Computed values

Formula, Symmetry, Case, expt., Theory, Remark, Result
Ba2TiSnO6, Amm2, -, -, LDA, doubtful: it includes the strain energy of another functional's geometry, energy of formation -3.02 eV/atom
PtAu5, Cmmm, -, -, HISS, -, volume 17.1 Å³/atom
La₂Ba₂O₅, "C2/m, #12", -, -, PBEsol, -, lowest optical phonon at the zone centre (negative if imaginary) 69.05 cm⁻¹
RbSiH2, C2, -, -, r²SCAN, -, volume 24.2 Å³/atom
hexagonal Pt₂Si, -, -, Pt2Si (I4/mmm): volume 15.49 Å³/atom (diffraction), r²SCAN, -, volume 14.6 Å³/atom
GaYLa₂, "P4/mmm, #123", -, -, r²SCAN, -, volume 28.8 Å³/atom
CdMgSSe, "Pmm2, #25", at 0.5 GPa, -, r²SCAN, -, volume 25.4 Å³/atom
Sr2CoPdN, P4/mmm, -, -, r²SCAN, -, density of states within about 0.4 eV of the Fermi level 0.415 states/eV per atom
CaLi₂Se₂, "P3̄m1, #164", -, -, TASK, -, hole mass (harmonic mean over directions) 0.629 m_e
Zn₈Ni, "I4/mmm, #139", -, -, PBEsol, -, bulk modulus 108 GPa
Pt₂NiSe₆, "R3̄, #148", -, -, r2SCAN+D3(BJ), -, volume 19.8 Å³/atom
AlGa₄In₂P₇, "Imm2, #44", -, -, LDA, doubtful: it includes the strain energy of another functional's geometry, energy of formation -0.38 eV/atom